Computed values

crystal & symmetry & system & functional & remark & result & lab value \\
\hline
wurtzite MgTe & P63mc & - & PBE+D3(BJ) & - & calculated band gap Eg 2.60 eV & band gap = 3.49 eV (β, wurtzite, direct) \\
HfZr₂S₆ & P3̄m1 & +1.5% shear strain between [1-100] and [11-20] & r2SCAN+D3(BJ) & doubtful & electron effective mass m* 0.66 m_0 & - \\
rutile vanadium(IV) oxide & - & -2.4% uniaxial strain along [001] & DFT (PBE) & - & magnetic moment per atom 0.33 μ_B/atom & - \\
PbZnSe₂ & - & sheet, +1.5% biaxial strain in its plane & DFT (LDA) & doubtful & electron affinity (EA) 5.54 eV & - \\
1T-hafnium(IV) sulfide & P3̄m1 & +1.12% shear strain between [1-100] and [11-20] & GW (G0W0 from PBE) & - & calculated band gap Eg 1.79 eV & unstrained HfS2 (P-3m1): band gap = 1.96 eV \\
BiSbTe3 & R3m & - & PBE+D3(BJ) & - & unit-cell parameter a 4.330 angstrom; c lattice constant 30.05 angstrom; crystal density 7.285 g/cm3; mean nearest-neighbor separation 3.063 angstrom & - \\
romarchite (tin(II) oxide) & - & - & r2SCAN+rVV10 & - & density of states within about 0.2 eV of the Fermi energy 0.028 states/eV per atom & - \\
cubic vanadium(III) nitride & - & - & DFT (PBEsol) & - & density of states within about 0.2 eV of the Fermi energy 0.791 states/eV per atom; average electron speed at the Fermi level 4.545 10⁵ m/s & - \\
titanium monosulphide (TiS) & P6̄m2 & +2% uniaxial strain along [0001], other dimensions held & DFT (PBEsol) & - & mean nearest-neighbor separation 2.470 angstrom; shortest bond length from S to its first coordination sphere 2.470 angstrom; longest S–X distance (X = first-shell neighbor) 2.470 angstrom & - \\
ZrWSi₄ & F222 & - & DFT (PBE) & - & volume 15.1 Å³/atom & - \\
VGaP & P-62m & on the lattice of TaGaP & DFT (PBEsol) & - & density of states within about 0.2 eV of the Fermi energy 0.822 states/eV per atom & - \\
Ba3RuFeO6 & R-3c & - & PBE+U & - & max. atomic spin moment ms 3.830 Bohr magnetons & - \\
ZrWO5 & Pmm2 & - & PET-OMat-S (machine-learned potential) & - & lowest zone-center optical phonon frequency (negative if imaginary) -142.1 cm-1 & - \\
InGa₃N₄ & P3m1 & - & DFT (PBEsol) & - & electron effective mass m* 0.11 m_0 & - \\
HgZnSTe & R3m & at 2 GPa & PET-MAD-S 1.6 (machine-learned potential) & without LO-TO splitting & highest-frequency Γ mode without LO–TO splitting 302 cm-1 & - \\
anhydrous magnesium chloride (MgCl₂) & P4₂/mnm & -2% biaxial strain in the (001) plane & HSE06@PBE & - & calculated minimum vertical band gap 6.033 eV & unstrained MgCl2 (R-3m): band gap = 7.5 eV (estimated from Cl K X-ray emission and absorption spectra) \\
ScV₃As₅ & P6̄2m & - & DFT (PBE) & - & density of states within about 0.2 eV of the Fermi energy 0.804 states/eV per atom; spin polarization ratio near the Fermi energy 39.20 %; max. atomic spin moment ms 0.995 Bohr magnetons & - \\
Na₂CoCrF₇ & C2/m & - & PBE+U & - & magnetic moment per atom 0.27 μ_B/atom & Na2CoCrF7 (Imma): saturation moment per atom = 0.00491 μB (spontaneous moment, extrapolated to 0 K, magnetisation) \\
zinc-blende SnC & F-43m & - & HSE06@PBE & - & calculated band gap Eg 1.54 eV & - \\
InGaPAs & R3m & -1.2% biaxial strain in the (0001) plane & GFN1-xTB (tight binding) & - & lowest zone-center optical phonon frequency (negative if imaginary) 33.59 cm-1 & - \\
Pt2CoIrSi8 & R3m & - & PET-OMat-S (machine-learned potential) & - & volume 15.3 Å³/atom & - \\
cubic perovskite potassium metaniobate & - & - & WC & doubtful & harmonic mean of the directional hole effective masses 1.457 m_0 & - \\
Cd₂SiGeO₆ & R3 & - & DFT (PBE) & - & electron effective mass m* 0.22 m_0 & - \\
rhombohedral perovskite cesium tribromogermanate & - & +0.75% shear strain between [0001] and [11-20] & DFT (LDA) & doubtful: the result may have an error that comes from the set-up or the analysis & electron effective mass m* 0.12 m_0 & - \\